Calculated properties

| formula | space group | case | theory | volume [Å³/atom] | experimental value |
|---|---|---|---|---|---|
| ordered GaP0.875As0.125 | #216 | - | vdW-DF3-opt2 | 20.7 | - |
| rock-salt CaTe | #225 | under biaxial strain of +4.5% in the (110) plane | GGA-PBEsol | 33.1 | unstrained CaTe (Fm-3m): volume = 31.93 Å³/atom (diffraction) |